Compound	Space group	System	Method	Remark	Result	experimental value
EuPa2O6	P-3m1	-	HSE06	-	calculated smallest direct gap 0.26 eV	-
Pd9SnBi2	P4/mmm, #123	-	r²SCAN	-	imaginary part of the interband dielectric function at 3 eV 11; imaginary part of the interband dielectric function at 5 eV 7.1	-
Ba3AlO5	I4/mcm	-	r²SCAN	-	mean Ba Bader volume 22.9 Å^3; mean Al Bader volume 3.5 Å^3; mean O Bader volume 16.0 Å^3	-
Nd2WO6	P212121	-	r²SCAN	4f levels left out	pressure coefficient of the band gap dE_g/dP 4.5 meV/GPa; calculated band gap volume deformation potential -0.59 eV; calculated change in the smallest direct energy gap per unit volumetric strain -0.19 eV; K 133 GPa	-
ZrV2Mn3	P4/mmm, #123	-	r²SCAN	may be wrong, to judge by measurements	mean V spin magnetic moment including the spin polarization it induces 2.52 μ_B	-
Y2AlGe2	Immm, #71	-	r²SCAN	-	ε′(633 nm) 3.9; optical dielectric constant (imaginary part, 633 nm) 17	-
monoclinic La2NiMnO6	-	-	r2SCAN+U	-	magnetic polarization J 0.50 T	saturation moment per atom = 0.439 μB (polycrystal, 5 K, magnetization up to 5 T)
RbNaZn3O4	Cm, #8	-	r²SCAN	-	Zn–O nearest-neighbor distance 1.90 angstrom; Na–O nearest-neighbor distance 2.19 angstrom; Rb–O nearest-neighbor distance 2.84 angstrom	-
ScZr2P2	P4/mbm, #127	-	r²SCAN	-	imaginary part of the interband dielectric function at 0.5 eV 34; imaginary part of the interband dielectric function at 0.75 eV 32; imaginary part of the interband dielectric function at 1 eV 36; imaginary part of the interband dielectric function at 1.25 eV 27; imaginary part of the interband dielectric function at 1.5 eV 25; imaginary part of the interband dielectric function at 2 eV 16	-
Cs3Sr2I2Cl5	I4/mmm, #139	-	r2SCAN+rVV10	-	energy above the ground-state hull 33 meV atom⁻¹; E_coh 3.75 eV atom⁻¹; crystal density 3.50 g/cm3; formation energy with SOC -2.434 eV atom⁻¹	-
Sr2PdZrO6	P21/c, #14	-	r²SCAN	-	volume per atom 13 Å3/atom	-
NiGaSn	F-43m, #216	-	r²SCAN	-	Sn 5s electron count per atom (filled states) 1.3; occupied Sn 5s band center relative to the Fermi level -7.87 eV; Sn 5p electron count per atom (filled states) 2.6; occupied Sn 5p band center relative to the Fermi level -3.79 eV	-
La3Pt2Al4	C2/m, #12	-	r²SCAN	-	imaginary part of the interband dielectric function at 0.5 eV 79; imaginary part of the interband dielectric function at 0.75 eV 51; imaginary part of the interband dielectric function at 1 eV 35; imaginary part of the interband dielectric function at 1.25 eV 28; imaginary part of the interband dielectric function at 1.5 eV 24; imaginary part of the interband dielectric function at 2 eV 16	-
Ag2Nb4O11	R3c, #161	-	r²SCAN	-	DOS effective mass md* of the conduction band 6.4 m_e; NC (300 K) 4.1e+20 cm^-3; energy difference between the first and second conduction bands 0.00 eV; effective hole mass 6.3 m_e; valence band DOS mass 13 m_e; effective density of states at the valence band edge at 300 K 1.2e+21 cm^-3	-
LiRu2(P2O7)2	P-1, #2	-	HSE06	-	calculated band gap Eg 0.3 eV	-
YPdSn	P-62m, #189	tin-119 Mössbauer spectra	r²SCAN	-	Sn isomer shift relative to CaSnO3 or SnO2 1.69 mm/s; Sn quadrupole splitting -0.82 mm/s; electric field gradient Vzz at Sn 9.48 ×10²¹ V/m²; asymmetry parameter of the electric field gradient at Sn 0.51	-